Computed values

crystal	space group	functional	remark	calculated band gap [eV]	experiment
orthorhombic Nd2Cu2O5	Pbam	r2SCAN meta-GGA	4f levels left out	0.92	-
orthorhombic Sn2GeS3	Pnma	HSE06 hybrid DFT	-	1.00	-
kyawthuite (BiSbO4)	C2/c	G0W0 with spin-orbit coupling	-	4.43	-
monoclinic SrCaAlTaO6	Pc	HSE06 hybrid DFT	-	5.58	-
hexagonal K2Ni3C14Te4	P6/m	HSE06 hybrid DFT	-	0.00	-
Pb8Tc2O11	P4/nnc	HSE06 hybrid DFT	-	0.98	-
cubic CsVN2	Fd-3m	HSE06 hybrid DFT	-	1.26	-
monoclinic MnAl7Nb8O31F	Pm	r2SCAN0	-	4.17	-
monoclinic Ga3AsSe3	Cm	HSE06 hybrid DFT	-	1.31	Ga2.25As0.75Se2.25 (alloy, sphalerite, F-43m): band gap = 1.7 eV (conductivity and Hall vs temperature)
orthorhombic Sc2ZrSiO4(AsO4)2	Imma	r2SCAN meta-GGA	-	4.15	-
hexagonal Cs3GdLu2O6	P63/mcm	HSE06 hybrid DFT	-	3.97	-
tetragonal Cu2Hg3BeAl2Te8	P-4	HSE06 hybrid DFT	-	1.42	-
monoclinic Rb2In6WMo23Se10S14	Pm	HSE06 hybrid DFT	-	0.18	-
orthorhombic Sr2SnO4 (strontium orthostannate)	Cmce	HSE06 hybrid DFT	-	4.61	optical gap = 4.6 eV (roughly, at an unstated temperature, by optical absorption)
tetragonal Li4CuGa2SbS8	P-42m	an optimally tuned hybrid with spin-orbit coupling	-	2.47	-
Cs2La2Ta3NbO14	Cmm2	HSE06 hybrid DFT	-	3.46	-
triclinic Cs11Sb3O13	P1	HSE06 hybrid DFT	-	2.09	-
rhombohedral Ca3LaAs3	R3c	HSE06 hybrid DFT	-	1.03	-
monoclinic HgAl2S4	Pc	HSE06 hybrid DFT	-	3.29	-
orthorhombic AgZnF3	Pnma	HSE06 hybrid DFT	-	3.65	-
beta-B2O3	Cmc21	PBE0	-	11.39	B2O3 (amorphous): optical gap = 7.2 eV (UV absorption edge)
hexagonal MgMoN2	P-6m2	HSE06 hybrid DFT	-	1.12	-
hexagonal Ba3Ca4H12BrCl	P-6	HSE06 hybrid DFT	-	3.84	-
rhombohedral Hf2Hg2B3	R-3m	r2SCAN meta-GGA	-	0.00	-